Calculated properties

carbon (space group R-3m, No. 166) | HSE06 | theoretical band gap 0.00 eV; vs expt.: C (diamond, Fd-3m): band gap = 5.5 eV (bulk)
Sn6STe5 (space group P-3m1, No. 164), keeping the Pb6STe5 lattice | HISS+SOC | theoretical band gap 0.27 eV
AlGa3TeSe2S (space group Pm, No. 6) | HISS+SOC | theoretical band gap 1.82 eV
Rb2KTeH (space group P4/mmm), +3% uniaxial strain along [100] | DD-PBE0 | theoretical band gap 4.08 eV
Pt3HgO6 (space group Cmmm, No. 65) | HSE06 | theoretical band gap 1.11 eV
BaSr2Zn3O6 (space group C2, No. 5) | r2SCAN+SOC | theoretical band gap 2.73 eV
t-lanthanum vanadate, under an applied pressure of 3 GPa | DD-r2SCANH+SOC | theoretical band gap 5.64 eV; vs expt.: LaVO4 (monoclinic monazite, P21/c) at ambient pressure: band gap = 3.4 eV (powder, 300 K, diffuse reflectance)
2H-tungsten diselenide, under biaxial strain of +3% in the (0001) plane | GW (G0W0@HSE06) | theoretical band gap 1.21 eV; vs expt.: WSe2 (P63/mmc): band gap = 1.2 eV (n-type)
Ba3SrAg4P2As2 (space group Cm, No. 8) | r2SCAN | theoretical band gap 0.45 eV
Y3GaSe2 (space group Immm) | HSE06 | theoretical band gap 0.00 eV
LiK2Rb2F5 (space group C2/m, No. 12) | r2SCAN+SOC | theoretical band gap 6.47 eV
SrMo2Si2C (space group P4/mmm, No. 123) | SCAN | theoretical band gap 0.00 eV